First-principles data

monoclinic CuF2 (P21/c) (-4.5% uniaxial strain along [001], other dimensions held) was studied in DFT-PBE (remark: not the ground state), where its average nearest-neighbor distance ⟨d$_{NN}$⟩ equals 1.933 Å, its shortest bond length from F to its first coordination sphere equals 1.933 Å and its maximum distance from F to its first-shell neighbors equals 1.938 Å.

Within DFT-PBE, half-Heusler ScPdSb is found to have a polycrystalline shear modulus in the Voigt-Reuss-Hill approximation of 45.67 GPa, an E$_{Hill}$ of 118.9 GPa, a c$_{11}$ of 145.6 GPa, a c$_{12}$ of 76.74 GPa and a c$_{44}$ of 55.20 GPa.

Within BLYP, La$_{2}$CoZrO$_{6}$ (Fm-3m, no. 225) (remark: not the ground state) is found to have a magnetic moment per atom of 0.10 μB/atom.

BaH$_{2}$ (P-62m, no. 189) was studied in PET-OMat-S (machine-learned potential), where its atomic volume equals 18.6 Å³/atom. When BaH2 (Pnma) is measured, the volume is 18.54 Å³/atom (diffraction).

cubic GeSe (-1.5% biaxial strain in the (001) plane) was studied in DFT-PBEsol, where its energy relative to the unstrained structure equals 6.306 meV per atom and its average in-plane stress (tensile positive) equals -3.201 GPa.

Within MACE-MPA-0 (machine-learned potential), La$_{3}$TaO$_{7}$ (C222$_{1}$, no. 20) is found to have an atomic volume of 15.5 Å³/atom.

MgZnTe2 (R-3m) was studied in DFT (LDA), where its atomic volume equals 24.2 Å³/atom.

Within DFT (r2SCAN), Co$_{3}$Sn$_{3}$Si (Cm, no. 8) (+1% biaxial strain in the (001) plane) is found to have a lattice constant a of 12.30 Å, a unit-cell edge length b of 3.836 Å, a unit-cell parameter c of 5.311 Å, a crystal density of 7.956 g/cm³, an average nearest-neighbor distance ⟨d$_{NN}$⟩ of 2.408 Å and a shortest bond length from Co to its first coordination sphere of 2.268 Å.